[r²SCAN, at 300 K with vibrations] Heusler MnCo2Si: vibrationally corrected r²SCAN volume at 300 K = 10.99 Å³ per atom [experiment: volume = 11.09 Å³/atom (diffraction)]
[r²SCAN, at 300 K with vibrations] Ru2YB2 (space group Fddd): vibrationally corrected r²SCAN volume at 300 K = 14.37 Å³ per atom
[r²SCAN, at 300 K with vibrations] PtAlGe (space group F-43m): vibrationally corrected r²SCAN volume at 300 K = 17.51 Å³ per atom
[r²SCAN, at 300 K with vibrations] Cu2BeSiS4 (space group I-42m): vibrationally corrected r²SCAN volume at 300 K = 16.80 Å³ per atom
[r²SCAN, at 300 K with vibrations] AlPt2SbO8 (space group Imm2): vibrationally corrected r²SCAN volume at 300 K = 10.64 Å³ per atom
[r²SCAN+rVV10, at 300 K with vibrations] LaTeCl (space group P4/nmm): vibrationally corrected r²SCAN volume at 300 K = 28.74 Å³ per atom
[r²SCAN, at 300 K with vibrations] PbCa2 (space group Pnma): vibrationally corrected r²SCAN volume at 300 K = 33.14 Å³ per atom
[r²SCAN, at 300 K with vibrations] HfTiRe2 (space group Fm-3m): vibrationally corrected r²SCAN volume at 300 K = 16.26 Å³ per atom
[r²SCAN, at 300 K with vibrations] chalcopyrite AgInS2 (space group I-42d): vibrationally corrected r²SCAN volume at 300 K = 24.77 Å³ per atom [experiment: volume = 24.16 Å³/atom (diffraction)]
[r²SCAN, at 300 K with vibrations] InPd2Na (space group I4/mmm): vibrationally corrected r²SCAN volume at 300 K = 17.39 Å³ per atom
[r²SCAN, at 300 K with vibrations] wurtzite BP: vibrationally corrected r²SCAN volume at 300 K = 11.79 Å³ per atom [experiment: BP (F-43m): volume = 11.77 Å³/atom (diffraction)]
[r²SCAN, at 300 K with vibrations] Li3Br2Cl (space group P-3m1): vibrationally corrected r²SCAN volume at 300 K = 20.35 Å³ per atom
[r²SCAN, at 300 K with vibrations] PbPdHo (space group P-62m): vibrationally corrected r²SCAN volume at 300 K = 22.53 Å³ per atom
[r²SCAN, at 300 K with vibrations] PtMgNd2O6 (space group P2_1/c): vibrationally corrected r²SCAN volume at 300 K = 12.32 Å³ per atom
[r²SCAN, at 300 K with vibrations] RhLuC2 (space group Amm2): vibrationally corrected r²SCAN volume at 300 K = 12.83 Å³ per atom
[r²SCAN, at 300 K with vibrations] RhLaSi3 (space group I4mm): vibrationally corrected r²SCAN volume at 300 K = 18.20 Å³ per atom
[r²SCAN, at 300 K with vibrations] Ni5Pr (space group P6/mmm): vibrationally corrected r²SCAN volume at 300 K = 14.02 Å³ per atom [experiment: volume = 14.17 Å³/atom (diffraction)]
[r²SCAN, at 300 K with vibrations] Na3Y(BO3)2 (space group P212121): vibrationally corrected r²SCAN volume at 300 K = 12.42 Å³ per atom [experiment: Na3Y(BO3)2 (P21/c): volume = 12.17 Å³/atom (diffraction)]
[r²SCAN, at 300 K with vibrations] ScHTe (space group P-6m2): vibrationally corrected r²SCAN volume at 300 K = 17.07 Å³ per atom
[r²SCAN, at 300 K with vibrations] AuCu3-type YTl3 (space group Pm-3m): vibrationally corrected r²SCAN volume at 300 K = 27.01 Å³ per atom [experiment: volume = 25.63 Å³/atom (diffraction)]
[r²SCAN, at 300 K with vibrations] MgEu3Si2O8 (space group C2/c): vibrationally corrected r²SCAN volume at 300 K = 12.92 Å³ per atom
[r²SCAN, at 300 K with vibrations] cubic ZnLiSb: vibrationally corrected r²SCAN volume at 300 K = 21.68 Å³ per atom
[r²SCAN+rVV10, at 300 K with vibrations] rock-salt LaSb (space group Fm-3m): vibrationally corrected r²SCAN volume at 300 K = 35.15 Å³ per atom [experiment: volume = 34.35 Å³/atom (diffraction)]
[r²SCAN, at 300 K with vibrations] TmNiSn (space group Pnma): vibrationally corrected r²SCAN volume at 300 K = 19.69 Å³ per atom